Hf2ZrS4Se2 in Cm
functional: DFT (LDA)
calculated electronic band gap: 0.34 eV

In3Al2As5 in R3m, (11-20) surface, 8.4 Å film
functional: DFT-r2SCAN
calculated electronic band gap: 1.50 eV

Sn2AuPd, (10-10)-oriented film, thickness ~15 Å, Sb replacing the outermost Sn atoms
functional: DFT-PBEsol
calculated electronic band gap: 0.00 eV

In2AlAs3 in I-4m2, (100) surface, 4.2 Å film
functional: DFT-PBEsol
calculated electronic band gap: 1.51 eV

15R-ZnS in R3m, (11-20) surface, 7.6 Å film
functional: DFT (LDA)
calculated electronic band gap: 2.55 eV
measured: bulk ZnS (zincblende, F-43m): band gap 3.54 eV (300 K, direct)

Bi2Sb2TeSe5, two-dimensional crystal
functional: HSE06@PBE
calculated electronic band gap: 1.09 eV

hexagonal lithium cobalt oxide in P63mc, (11-20) slab, film 4.3 angstroms in thickness
functional: revTPSS
calculated electronic band gap: 0.00 eV

monoclinic BiLiCl4 in C2/m, two-dimensional crystal, 3-layer
functional: PBEsol+D3(BJ)
calculated electronic band gap: 2.73 eV

cubic Ca4Se3O in Pm-3m
functional: DFT-PBEsol
calculated electronic band gap: 1.86 eV

wurtzite lithium bromide
functional: DFT-HSE06
calculated electronic band gap: 6.16 eV
measured: LiBr (NaCl structure, Fm-3m): band gap 7.95 eV

cubic SnKCsCl6 in F-43m, (110) slab, film 14.9 angstroms in thickness
functional: DFT (LDA)
calculated electronic band gap: 2.47 eV

monoclinic NbTaLuLaO8 in P2
functional: DFT-HSE06
calculated electronic band gap: 5.03 eV

trigonal Al3Ga5N3Sb5 in P3m1
functional: DFT (LDA)
calculated electronic band gap: 0.00 eV

monoclinic Ge2SeTe in P21/m, two-dimensional crystal, 1L
functional: HSE06@PBE
calculated electronic band gap: 0.88 eV

BiSnSbSe4, two-dimensional crystal
functional: DFT-HSE06
calculated electronic band gap: 0.33 eV

tetragonal SnCO4 in I-4, (100) slab, film 9.7 angstroms in thickness
functional: DFT-r2SCAN
calculated electronic band gap: 2.54 eV

HgGeBr3Cl3, two-dimensional crystal
functional: DFT-PBEsol
calculated electronic band gap: 1.89 eV

tetragonal Al2CoCu in P4/mmm, (110) slab, film 4.0 angstroms in thickness
functional: DFT (LDA)
calculated electronic band gap: 0.00 eV

trigonal HgCd2SeTe2 in P3m1, (11-20) slab, film 4.5 angstroms in thickness
functional: DFT-r2SCAN
calculated electronic band gap: 2.05 eV

InSbSe3, two-dimensional crystal
functional: DFT-HSE06
calculated electronic band gap: 1.23 eV

orthorhombic AlNb in Cmmm, (010) slab, film 19.3 angstroms in thickness
functional: r2SCAN+rVV10
calculated electronic band gap: 0.00 eV

MgZn4S3O2 in Imm2
functional: HSE03
calculated electronic band gap: 1.84 eV

AlH3 in Fd-3m
functional: rev-vdW-DF2
calculated electronic band gap: 3.17 eV
measured: AlH3 (R-3c): optical gap 3.72 eV (powder, UV-vis diffuse reflectance absorption edge)

tetragonal AlB2N3 in I-4m2
functional: HSE06@PBE
calculated electronic band gap: 4.58 eV